First-principles data

* cubic CsMgF3 in Pm-3m: r2SCAN density 4.82 g/cm³, energy above competing phases 48 meV/atom, cohesive energy 4.46 eV/atom
* trigonal Cs2LiScCl6 in P-3m1: r2SCAN+rVV10 density 3.22 g/cm³, energy above competing phases 6 meV/atom, cohesive energy 3.99 eV/atom
* rhombohedral Ca7Mg5Te4O24 in R3: r2SCAN static dielectric constant 21
* rhombohedral WS2 in R-3m, gap: HSE06, wavelength: 589, thickness: 500: r2SCAN+D4 with independent particles and HSE06's gap, at long wavelengths long-wave refractive index by independent particles 3.20, long-wave birefringence by independent particles 0.731 [experimental value: WS2 (P63/mmc): refractive index = 3.75 (at 1550 nm, in the basal plane, spectroscopic ellipsometry), size of the birefringence = 1.31 (roughly, optically negative, for light of 1,550 nm, by spectroscopic ellipsometry, on exfoliated multilayer flakes)]
* rhombohedral NaLaMgTeO6 in R3: r2SCAN formation energy -2.4 eV/atom
* cubic SrGe3 in Pm-3m: r2SCAN volume 22 Å³/atom
* cubic LuRh2In in Fm-3m: r2SCAN+rVV10 density 12.04 g/cm³, energy above competing phases 8 meV/atom, cohesive energy 5.61 eV/atom, states at Fermi level 0.20 per eV per atom
* orthorhombic Ba3P4 in Fdd2: r2SCAN+rVV10 hole mass in the heaviest direction 1.05 mₑ, holes' distance to the next band at their edge 0.31 eV, electrons' least distance to the next band, among the states near their edge 0.00 eV, holes' least distance to the next band, among the states near their edge 0.21 eV, complexity factor of the holes 0.90
* cubic Ba2RuH6 in Fm-3m: r2SCAN+rVV10 magnetic moment 0.0 μB/atom
* trigonal Zr2SnO6 in P-31m, temperature: 300: Boltzmann equation in PET-OMAD (on a structure that the potential relaxed and DFT didn't) mean lattice thermal conductivity at 300 K by the Boltzmann equation in a learned potential 9.50 W/(m K), lattice thermal conductivity in its best direction at 300 K by the Boltzmann equation in a learned potential 9.70 W/(m K), lattice thermal conductivity in its worst direction at 300 K by the Boltzmann equation in a learned potential 9.00 W/(m K), ratio of the best direction's lattice thermal conductivity to the worst's at 300 K by the Boltzmann equation in a learned potential 1.08, mean lattice thermal conductivity with one isotope of each element at 300 K by the Boltzmann equation in a learned potential 9.70 W/(m K), mean width of the phonons, as a share of their frequency, at 300 K by the Boltzmann equation in a learned potential 2.6 %
* monoclinic RbCuS4 in C2/c: HSE06 calculated least direct gap 2.26 eV
* tetragonal KInBr2 in P4/mmm: r2SCAN+rVV10 formation energy -1.3 eV/atom
* orthorhombic PtGeS in Pmn2_1, temperature: 300: PBEsol lattice thermal conductivity in its best direction at 300 K by the Boltzmann equation in PBEsol 39.21 W/(m K), lattice thermal conductivity in its worst direction at 300 K by the Boltzmann equation in PBEsol 27.32 W/(m K), ratio of the best direction's lattice thermal conductivity to the worst's at 300 K by the Boltzmann equation in PBEsol 1.44, mean lattice thermal conductivity with one isotope of each element at 300 K by the Boltzmann equation in PBEsol 33.35 W/(m K), mean width of the phonons, as a share of their frequency, at 300 K by the Boltzmann equation in PBEsol 0.3 %, free path beyond which half of the heat is carried at 300 K by the Boltzmann equation in PBEsol 149.6 nm
* RuSbAs in Pmn21: r2SCAN (remark: without LO-TO splitting) highest zone-center phonon 273 cm-1
* trigonal Mg3Br5F in P31m: HSE06 calculated least direct gap 5.30 eV
* orthorhombic SrThBr6 in Pmma: r2SCAN+rVV10 formation energy -2.1 eV/atom
* monoclinic CsNaBe2Cl6 in C2/c: r2SCAN+rVV10 magnetic moment 0.0 μB/atom
* rhombohedral NaSbSe2 in R-3m: HSE06 calculated least direct gap 1.41 eV [experimental value: NaSbSe2 (Fm-3m): band gap = 1.3 eV (298 K, approximate)]
* orthorhombic Nb8Pd in Fmmm: r2SCAN+rVV10 spin polarisation of the current, negative for the minority spin 0.0 %, root-mean-square Fermi velocity 4.95 10⁵ m/s, lowest plasma frequency of any direction 4.00 eV, resistivity times mean free path 6.9 10⁻¹⁶ Ω m², resistivity times mean free path, along the best axis 4.4 10⁻¹⁶ Ω m², resistivity times mean free path, along the worst axis 14.8 10⁻¹⁶ Ω m²
* rhombohedral Nb2V3Ga in R-3m: r2SCAN density 7.52 g/cm³, energy above competing phases 21 meV/atom, cohesive energy 5.14 eV/atom, states at Fermi level 1.02 per eV per atom
* rhombohedral K2SnGeSb2 in R3m: r2SCAN+rVV10 density 4.20 g/cm³, energy above competing phases 31 meV/atom, cohesive energy 2.87 eV/atom
* monoclinic RbCO2Cl in C2/m: DD-RSH-CAM with spin-orbit coupling calculated excess of the least direct gap over the band gap by DD-RSH-CAM 0.00 eV
* rhombohedral Li2HfI6 in R-3: r2SCAN+rVV10 calculated least direct gap 2.49 eV
* CdSiP2 in I-42d: r2SCAN mean mass of the heavier carrier 0.45 mₑ